DFT results

Crystal; Symmetry; Case; Theory; Remark; Result; lab value
gas-phase reaction Si(CH3)2(N(CH3)2)2 + Si(O)(OSiH3)3 → Si(CH2)(CH3)(N(CH3)2)2 + Si(OH)(OSiH3)3; -; "second reactant: a molecular model of a non-bridging oxygen, which is an Si-O radical; surface modeled: silica"; transition-state theory with Eckart tunneling on ωB97M-V//ωB97X-D3(BJ); "not checked against measurements; overstated, as the saddle lies below the reactants"; "log10 of the reaction probability per collision (100 °C, high-pressure limit) -5.6; log10 of the reaction probability per collision (200 °C, high-pressure limit) -6.2; log10 of the reaction probability per collision (300 °C, high-pressure limit) -6.5; log10 of the reaction probability per collision (400 °C, high-pressure limit) -6.8"; -
O loss from TaOI2⁺ to give TaI2⁺ in the gas phase; -; -; ωB97M-V//ωB97X-D3(BJ); not checked against measurements; dissociation energy at 0 K 7.17 eV; -
amorphous mixed oxide of indium, gallium and zinc in the atomic proportions 1:3:2; -; "O atom (bonded to 2 Ga and 1 Zn; 2.50 Å from the defect) at an O vacancy holding two H (charge 0; as two H on metals; the missing O was bonded to 2 Ga and 1 Zn; nearest metals Ga at 1.9 Å, Ga at 2.0 Å, Zn at 2.2 Å, Ga at 3.1 Å and Ga at 3.2 Å)"; HSE06 on r2SCAN geometries; "such values missed their lab check; a learned potential made the glass"; quadrupole coupling C_Q of ¹⁷O -3.50 MHz; -
free-standing Hf0.5Zr0.5O2 slab (parent phase: polar orthorhombic Pca21, orientation: (011), cation layers: 8); -; polar axis c, Hf and Zr in alternate planes, with 1 × (O replaced by NH) on each face per 37 Å² cell, faces named by its polarization as cut; one-shot HSE06 on r2SCAN+rVV10 orbitals and geometries; "not checked against measurements; the film left that phase as it relaxed, and what it became depends on the search"; "excess energy per surface area (mean of both faces, relative to the crystal and free NH3 and H2O at 0 K) 1.739 J/m²; energy relative to the bulk monoclinic (P21/c) phase and free NH3 and H2O at 0 K 574.7 meV per cation"; -
gas-phase dissociative ionization e⁻ + Mo(PhEt) → Mo⁺ + PhEt + 2 e⁻; -; PhEt: ethylbenzene; B2GP-PLYP-D3(BJ)//ωB97X-D3(BJ); not checked against measurements; thermochemical threshold energy at 0 K 8.60 eV; -
amorphous Si2N2O functionalized with NH2 at 1.7/nm², OH at 3.4/nm² and NH at 3.4/nm²; -; reaction NH2* + aniline → NHPh* + NH3, cell footprint 1.18 nm²; r2SCAN+rVV10; "this method missed its lab check on barriers; a lower path may exist; its edge-sharing tetrahedra may be unusually reactive; one patch of a glass that a learned potential made; the slab has a lower form"; "activation barrier (from the adsorbed state) 1.60 eV; transition-state energy (relative to the separated reactants) 0.76 eV"; -
amorphous mixed oxide of indium, gallium and zinc in the atomic proportions 2:3:1; -; "In atom (neighbours O at 2.13, 2.16, 2.16 and 2.25 Å; nearest metal In at 3.29 Å; 2.28 Å from the defect) with the most spin in its sphere at an O vacancy (charge +1; the missing O was bonded to 2 In and 1 Ga; nearest metals In at 2.3 Å, In at 2.4 Å, Ga at 2.9 Å, In at 3.0 Å and Zn at 3.4 Å)"; HSE06 on r2SCAN geometries; "a learned potential made the glass; it may ionize in a larger cell; this form is never the stable one in HSE06"; "net s spin on the atom (in its PAW sphere) 0.219 electrons; net p spin on the atom (in its PAW sphere) 0.055 electrons; net d spin on the atom (in its PAW sphere) 0.001 electrons"; -
gas-phase reaction MoHBr4 → MoBr3 + HBr; -; -; ωB97M-V//PBE0-D3(BJ); not checked against measurements; "reaction enthalpy at 298 K 32.5 kJ/mol; Gibbs energy of reaction at 298 K and 1 bar -12 kJ/mol; Gibbs energy of reaction at 500 K and 1 bar -44 kJ/mol; Gibbs energy of reaction at 700 K and 1 bar -75 kJ/mol"; -
oxygen vacancy near the a-HfO2/a-In3GaZn2O8 interface; -; 0.5 Å into the amorphous In3GaZn2O8 from interface 2, total charge 0, reaction: the O vacancy + H2 → 2 H on its cations; HISS; "one path at one site in one model; may include a change elsewhere in the stack; a lower spin state wasn't relaxed; not checked against measurements"; reverse barrier 1.68 eV; -
pyrite-type SiP2; -; -; r2SCAN meta-GGA; -; lattice constant a 5.726 Å; a = 5.691 Å (diffraction)
wurtzite ZnO; P63mc; As on Zn's site, charge +1, no free-carrier scattering, averaged over directions; PBEsol (partly with r2SCAN force constants) + T-matrix and Boltzmann transport; "the same calculation in r2SCAN missed its lab check on dopants that give free carriers; the defect's scattering is probably a little low; rough, as an atom is too loosely held to be harmonic; rough, as it relaxed to another structure than r2SCAN's; that move may be an artifact of one k-point"; "threshold defect concentration (lowering the lattice thermal conductivity at 300 K by 10%) 2.4e+18 cm⁻³; threshold defect concentration (lowering the lattice thermal conductivity at 300 K by 50%) 5.1e+19 cm⁻³"; -
bare α-Al2O3(0001); -; "surface Al atom (bonded to 5 O; 0.7 Å below the adsorbate-free surface's top heavy atom) beside intact adsorbed MgCp2, coverage 0.73 per nm²"; r2SCAN ΔSCF on r2SCAN+rVV10 geometries; "its lab check passed, but had no case like this; partly dissociated, with a bond stretched by over 18%; its calibration, in a metal, may not carry over"; core-level Al 2p3/2 binding energy (from the vacuum level of the adsorbate-free surface, calibrated to one measured line) 78.52 eV; -
hydroxylated (-111) face of monoclinic-phase HfO2 with singly coordinated OH at 2.3 nm⁻² and bridging OH at 2.3 nm⁻²; -; "band of the rock of CH3 bonded to C (mixed with the twist of CH2 bonded to C and Zn; the higher in wavenumber of 2 such; one mode per cell) at the reacting site after the step O-H* + ZnEt2 → O-ZnEt* + C2H6, cell covering 1.3 square nanometres"; rev-vdW-DF2; "not checked against measurements; the product may have lower forms"; infrared intensity (per cell, field normal to the surface) 0.3 km/mol; -
4H-SiC; P63mc; B on Si's site next to O on C's site, 4H polytype, charge +1, on the Si site with 4 C at 1.88 to 1.89 Å and the C site with 4 Si at 1.88 to 1.90 Å, atom: O with 3 Si at 1.84 to 1.85 Å, part of the defect; HSE06 ΔSCF on r2SCAN geometries; such values missed their lab check; core-level O 1s binding-energy shift (relative to O on C's site at charge +2) -0.72 eV; -
clean, stepped (001) surface of silicon (2×1, SB steps, rebonded edge); -; reaction SiH2Cl2(g) → SiHCl2* + H* (dissociative adsorption) at two neighbouring rebonded atoms at a step's foot (bare Si and bare Si), cell cross-section 4.73 nm² parallel to the surface; transition-state theory on rev-vdW-DF2//r2SCAN+rVV10; "r2SCAN+rVV10 missed its lab check on barriers; the steps were kept buckled, though a level form with spins is lower in some methods"; "log10 of the rate of crossing the barrier in s⁻¹ (from the gas at 1 Torr, per free site, 400 °C) 3.8; log10 of the rate of crossing the barrier in s⁻¹ (from the gas at 1 Torr, per free site, 600 °C) 3.3; log10 of the rate of crossing the barrier in s⁻¹ (from the gas at 1 Torr, per free site, 800 °C) 3.0; log10 of the rate of crossing the barrier in s⁻¹ (from the gas at 1 Torr, per free site, 1000 °C) 2.9; log10 of the rate constant of crossing the barrier in s⁻¹ (from the adsorbed state, 400 °C) 10.5; log10 of the rate constant of crossing the barrier in s⁻¹ (from the adsorbed state, 600 °C) 10.9"; -
a-InGaZnO4 (6.9 OH/nm²); -; "reaction [C4H9S]* + MoO2Cl2 → Cl* + [C4H9S]MoO2Cl at a full inhibitor layer of butanethiol (bound by BuSH + OH* → C4H9S* + H2O; 5.2 per nm²), 1.16 nm² periodic slab, gas held at 10 Pa"; transition-state theory on r2SCAN+rVV10; "not checked against measurements; from a constrained structure, not a true saddle; one patch of a glass that a learned potential made; the slab has a lower form; the top may be a constrained point on the way into the layer; with estimated vibrations"; "Arrhenius activation energy of the reaction from the adsorbed state (400 °C) 0.33 eV; log10 of the prefactor of the reaction from the adsorbed state in s⁻¹ (400 °C) 12.2; log10 of the rate constant of the reaction from the adsorbed state in s⁻¹ (400 °C) 9.7; log10 of the reverse rate constant in s⁻¹ (400 °C) 8.0; log10 of the reaction probability per collision (400 °C) -4.5"; -
H interstitial defect in the vicinity of the monoclinic HfO2(001)/a-SiO2 interface; -; within amorphous SiO2, 1.5 Å off interface 1, attached to 1 O in charge state q = +1, to 1 Hf and 1 Si in charge state q = -1; HSE06 hybrid DFT; "one site in one model; the H stays a proton, with its electrons on the stack's own atoms"; "net spin moment (charge state 0) 1 μB; length of the H atom's shortest bond, to O (charge state 0) 0.962 Å; intrinsic atomic orbital (IAO) charge of the H atom (charge state 0) 0.44 e; largest Hirshfeld spin of one atom, on Hf (charge state 0) 0.33 μB"; -
Al at the Σ11 (332)[1-10] symmetric tilt grain boundary in bcc Mo; -; substituting for Mo, 1.07 solute atoms per nm²; PBEsol + Landauer transport; "the same calculation in r2SCAN missed its lab check on pure metals' clean boundaries; may not be converged"; "specific resistance added to the clean boundary's -0.034 fΩ m²; specific resistance 0.851 fΩ m²; mean electron reflection probability 51.5 %; Landauer conductance per area 0.6050 ×10¹⁵ S/m²"; -
aqueous conversion of [In(C7H6N2)(OH)(H2O)4]²⁺ (octahedral, singlet, ligand bound by 1 ring N, protonated at ring N) to [In(C7H6N2)(OH)(H2O)5]²⁺ (pentagonal bipyramidal, singlet, ligand bound by 1 ring N, protonated at ring N); -; "balanced by liquid water; ligand, in any protonation state: benzimidazole"; ωB97M-V/SMD//B3LYP-D4 with no outer waters; not checked against measurements; standard Gibbs energy change at 25 °C 15.9 kJ/mol; -
Ru; No. 194; free-standing (10-10) slab, 0.47 nm thick,, 4 atomic planes, top and bottom Ru-terminated and truncated 0.78 Å above the next plane, [0001] transport at 300 K; r2SCAN meta-GGA; not checked against measurements; "ballistic conductance per width (Fermi level shifted by -0.2 eV) 10.7 G₀/nm; ballistic conductance per width (Fermi level shifted by -0.1 eV) 10.5 G₀/nm; ballistic conductance per width (Fermi level shifted by +0.1 eV) 12.1 G₀/nm; ballistic conductance per width (Fermi level shifted by +0.2 eV) 10.0 G₀/nm"; -
glassy In2O3; -; O atom (bonded to 3 In at 2.08 to 2.14 Å), pristine, quenched model 2; HSE06 on r2SCAN geometries; "such values missed their lab check; a learned potential made the glass"; quadrupole coupling C_Q of ¹⁷O 5.82 MHz; -
the aqueous conversion of [Mn(C2H8N2)(H2O)4]²⁺ (octahedral, sextet, ligand bound by 2 amine N) to [Mn(C2H8N2)(H2O)3]²⁺ (trigonal bipyramidal, sextet, ligand bound by 2 amine N); -; "balanced by liquid water; ligand, in any protonation state: ethylenediamine"; ωB97M-V/SMD//B3LYP-D4 with no outer waters; not checked against measurements; standard Gibbs energy change at 25 °C 15.8 kJ/mol; -
Gd-substituted Al0.67Sc0.33N in the layered hexagonal phase, kept flat, with Gd at 8.33% cation-site occupancy; -; fully relaxed Al28Sc16Gd4N48 supercell, one special quasi-random structure; HSE06 on r2SCAN+rVV10 geometries; not checked against measurements; energy relative to the wurtzite phase 104.0 meV per formula unit; -
gas-phase dissociative electron attachment e⁻ + SeMe(iPr) → Se(iPr) + CH3⁻; -; -; CCSD(T)//ωB97X-D3(BJ); not checked against measurements; thermochemical threshold energy at 0 K 2.59 eV; -
clean RuAl(110); -; Mg atom (bonded to 4 C, and to 2 Ru of the surface) of intact adsorbed MgCp2, adsorption density 1.00 nm⁻²; r2SCAN on r2SCAN+rVV10 geometries; "partly dissociated, with a bond stretched by over 18%; at best metastable, as a reacted form is lower"; "Bader charge of Mg (ground state) 1.59 e; Bader charge of Mg (with the core hole, counting its charge) 1.51 e; adsorbate's gain of Bader electrons with the core hole (which overstates the charge transfer) 1.08"; -
wurtzite-type Al0.75Sc0.25N containing Hf at 6.25% of cation sites and charge-balancing cation vacancies at 2.08% of cation sites; -; (0001) film, -1% biaxial strain, one Al32Sc12Hf3N48 SQS, single-domain; DFT-LDA; not checked against measurements; "piezoelectric constant e33 2.78 C/m²; piezoelectric constant e31 -0.76 C/m²; piezoelectric constant e15 -0.30 C/m²; piezoelectric constant e31,f of a clamped film -2.50 C/m²"; -
gas-phase dissociative ionization e⁻ + InH3(py) → InH3⁺ (as loosely held pieces) + pyridine + 2 e⁻; -; py: pyridine; r2SCAN-D4//ωB97X-D3(BJ); not checked against measurements; thermochemical threshold energy at 0 K 10.35 eV; -
wurtzite AlN; P63mc; vacancy of Al, charge -1, spin 1, about Cs symmetry, nucleus: Al with 4 N at 1.87 to 1.89 Å, 1.87 Å from the atom with the most spin, mean of 2 alike; r2SCAN on HSE06 geometries; the isotropic part lacks core polarization; "isotropic ²⁷Al hyperfine coupling a -14.3 MHz; axial ²⁷Al hyperfine coupling b (A∥ = a + 2b) 0.44 MHz"; -
substitutional Al at a lattice site 5.2 Å below the ferromagnetic Ni(100) surface; -; -; BEEF-vdW on rescaled rev-vdW-DF2 geometries; the same calculation in rev-vdW-DF2 missed its lab check on pure metals; substitution energy (Al taken from solid Al, Ni returned to ferromagnetic solid Ni) -1.57 eV; -
unsupported (100) slab of rutile GeO2 (space group P42/mnm) containing 8 cation layers; -; before adsorption; r2SCAN+rVV10; not checked against measurements; "mean bond length of O bound to 2 cations (at the surface) 1.81 Å; mean Bader charge of O bound to 2 cations (at the surface) -1.17 e; mean bond length of O bound to 3 cations (at the surface) 1.93 Å; mean Bader charge of O bound to 3 cations (at the surface) -1.27 e"; -
a-InGaZnO (In:Ga:Zn = 2:1:3) with one O atom replaced by N; -; O site originally coordinated by two Zn (1.88, 1.92 Å) and one In (2.04 Å), Fermi level at the CBM, referenced to ½N2 and ½O2; r2SCAN meta-GGA; "a learned potential made the glass; not checked against measurements, and a related check on crystals missed; one site in one model; includes a lasting rearrangement of the glass"; formation energy (charge +1) 4.15 eV; -
non-crystalline RuO2 skin on Ru(0001) carrying 3.8 OH groups per nm² (native oxide of ruthenium, modelled); -; "reaction Hacac → C5H7O2* + H* (by C-H scission; Hacac = acetylacetone (enol)), 1.57 nm² periodic slab, gas held at 10 Pa"; transition-state theory on optB88-vdW//r2SCAN+rVV10; "r2SCAN+rVV10 missed its lab check on sticking probabilities; a structure isn't fully relaxed; its electronic state is in doubt; one patch of a glass that a learned potential made; the path was followed in a higher electronic state; with estimated vibrations"; log10 of the rate constant of the reaction from the adsorbed state in s⁻¹ (250 °C) 4.6; -